## W2SnS6 (P3m1)
DFT-LDA results
volume per atom: 18.1 Å3/atom

## hafnium germanate (HfGeO4) (P-4m2), at 3 GPa
GGA-PBE results
volume per atom: 10.6 Å3/atom
experiment: HfGeO4 (I41/a) at ambient pressure: volume = 10.34 Å³/atom (diffraction)

## elemental antimony (Sb) (Pm-3m), at 1 GPa
GGA-PBEsol results
volume per atom: 28.3 Å3/atom
experiment: Sb (Pm-3m) at ambient pressure: volume = 31.55 Å³/atom (diffraction)

## cubic caesium tin bromide (Pm-3m)
r2SCAN meta-GGA results
volume per atom: 39.9 Å3/atom

## GdAl12Pb16 (I-43m)
PBE+U results
volume per atom: 26.4 Å3/atom

## InGaPAs (Cm), under biaxial strain of -0.75% in the (001) plane
GGA-PBE results
volume per atom: 24.8 Å3/atom

## β-trisilicon tetranitride, under biaxial strain of -0.8% in the (0001) plane
r2SCAN meta-GGA results
volume per atom: 10.3 Å3/atom
experiment: unstrained Si3N4 (P63/m): volume = 10.40 Å³/atom (295 K, diffraction)

## TaNb2VO10 (Amm2)
PET-OMat-S+D3(BJ) (machine-learned potential) results
volume per atom: 16.7 Å3/atom